Calculated properties

PBEsol gives K2LuAuI6 (Fm-3m) a conduction-band effective mass of 0.17 m₀. PBE gives CuZnO$_{2}$ (C2/m, no. 12) a volume of 9.9 Å^3/atom. PBEsol gives ordered Ge$_{0.75}$Si$_{0.25}$ (R3m, no. 160) (+2.4% biaxial strain in the (11-20) plane) a lowest optical phonon frequency at Γ (imaginary shown as negative) of 68.36 1/cm. SevenNet-0 (machine-learned potential) predicts that W$_{2}$Mo$_{5}$CrN$_{8}$ (Pm, no. 6) (-2% uniaxial strain along [010]) has a volume of 10.1 Å^3/atom. PBEsol gives SrPbSn$_{2}$O$_{6}$ (P4/mmm, no. 123) a G$_{H}$ of 90.46 GPa, a polycrystalline Young's modulus (Hill) of 228.5 GPa, an elastic modulus C$_{11}$ of 301.1 GPa, an elastic modulus C$_{12}$ of 90.25 GPa and an elastic modulus C$_{13}$ of 89.95 GPa. MACE-MPA-0 (machine-learned potential) predicts that ordered ZnSn$_{0.5}$Ge$_{0.5}$O$_{3}$ (R3, no. 146) (-1.6% biaxial strain in the (0001) plane) has an E(ε) − E(0) of 6.523 meV atom⁻¹ and a direction-averaged in-plane stress σ$_{ip}$ (positive for tension) of -6.125 GPa. PBEsol gives Ni3Cd3Te4 (Pm) a volume of 22.1 Å^3/atom. PET-OMAD-S (machine-learned potential) predicts that ZnSiN$_{2}$ (zinc silicon nitride) (P3m1, no. 156) (+1.2% biaxial strain in the (0001) plane) has an E(ε) − E(0) of 3.844 meV atom⁻¹ and a direction-averaged in-plane stress σ$_{ip}$ (positive for tension) of 4.915 GPa. LDA gives Cd$_{3}$SSe$_{2}$ (Immm, no. 71) a volume of 21.1 Å^3/atom. SCAN predicts that rock-salt scandium mononitride (+1.2% uniaxial strain along [110]) has a volume of 11.5 Å^3/atom. Measurements on unstrained ScN (Fm-3m) find a volume of 10.94 Å³/atom (diffraction). PW91 predicts that HfNiGe$_{2}$Si$_{2}$ (C2, no. 5) has a density of states within about 0.2 eV of the Fermi energy of 0.495 states/eV per atom. r2SCAN gives NiSnO$_{3}$ (nickel stannate) (R3c, no. 161) a theoretical density of 6.808 g/cm3, a mean distance to the closest neighbouring atom of 2.038 Å, a unit-cell edge length a of 5.216 Å, a unit-cell edge length c of 14.00 Å and an average distance from the Sn site to its 6 nearest neighbors of 2.085 Å. PBE predicts that GaAlSb2 (Cm) (+4.5% shear strain between [100] and [010]) has a conduction-band effective mass of 0.03 m₀. PBE gives a 2D sheet of ordered Sb$_{2}$Se$_{1.5}$Te$_{1.5}$ (-1.5% biaxial strain in its plane) a conduction-band effective mass of 0.12 m₀. PBEsol gives ordered K$_{0.5}$Rb$_{0.5}$SnI$_{3}$ (P4/mmm, no. 123) (remark: doubtful: the gap is so narrow that the bands may be crossed or inverted) a calculated VBM–CBM gap of 0.11 eV. HSE06 gives EuSnN$_{2}$ (P3m1, no. 156) a net magnetization of 1.65 μB per atom. RPBE predicts that PbAlGeH (P3m1, no. 156) has a density of states within about 0.2 eV of the Fermi energy of 0.128 states/eV per atom. PBE+rVV10L gives Nb$_{2}$W$_{5}$ (C2/m, no. 12) (+2% uniaxial strain along [100]) a density of states within about 0.2 eV of the Fermi energy of 0.427 states/eV per atom. r2SCAN+rVV10 predicts that ordered Hf$_{0.6}$Zr$_{0.4}$Se$_{2}$ (P-3m1, no. 164) has a conduction-band effective mass of 0.52 m₀. r2SCAN+D3(BJ) predicts that Mo₃ReS₈ (Pmm2) ((010) in-plane biaxial strain of -1%) has a density of states within about 0.4 eV of the Fermi energy of 0.235 states/eV per atom, an E(ε) − E(0) of 2.783 meV atom⁻¹ and a direction-averaged in-plane stress σ$_{ip}$ (positive for tension) of -2.436 GPa. SevenNet-l3i5 (machine-learned potential) predicts that Ru$_{2}$Pt (Immm, no. 71) has a ΔH$_{f}$ of 0.02 eV per atom. PET-OMat-S (machine-learned potential) gives PdNiGeSi (P2$_{1}$/m, no. 11) a lowest optical phonon frequency at Γ (imaginary shown as negative) of 94.98 1/cm. PBE predicts that Hf$_{2}$Nb$_{3}$N$_{5}$ (R-3m, no. 166) (remark: doubtful) has a density of states within about 0.2 eV of the Fermi energy of 0.440 states/eV per atom. GFN1-xTB (tight binding) predicts that TiO2 (Fd-3m) has a conduction-band effective mass of 1.75 m₀. When TiO2 (anatase, I41/amd) is measured, the electron mass is 1 m_e (approximate). r2SCAN predicts that LaB$_{6}$ (lanthanum hexaboride) (Pm-3m, no. 221) (-3% biaxial strain in the (111) plane, other dimensions held) has a density of states within about 0.2 eV of the Fermi energy of 0.120 states/eV per atom, an E(ε) − E(0) of 26.84 meV atom⁻¹ and a direction-averaged in-plane stress σ$_{ip}$ (positive for tension) of -14.64 GPa. PW91 predicts that TiMo$_{2}$Si$_{6}$ (C222, no. 21) has a density of states within about 0.2 eV of the Fermi energy of 0.384 states/eV per atom. HSE06 predicts that a sheet of SnGaSbSe4 (remark: doubtful) has an ionization potential of 5.11 eV. MACE-MPA-0 (machine-learned potential) gives Zn4SnSiO8 (P2/m) a volume of 10.7 Å^3/atom. SevenNet-0+D3(BJ) (machine-learned potential) gives Sc$_{2}$GeSiO$_{7}$ (Cm, no. 8) a ΔH$_{f}$ of -2.95 eV per atom. PBE+D3(BJ) predicts that SbVSe$_{4}$ (P-6m2, no. 187) (+1% uniaxial strain along [11-20], other dimensions held) has a net magnetization of 0.15 μB per atom. PBE+D3(BJ) predicts that InGaBiCl (P63mc) has a ΔH$_{f}$ of -0.31 eV per atom. PBEsol predicts that 2H-elemental silver (+3% biaxial strain in the (0001) plane, other dimensions held) has a lowest optical phonon frequency at Γ (imaginary shown as negative) of 70.80 1/cm.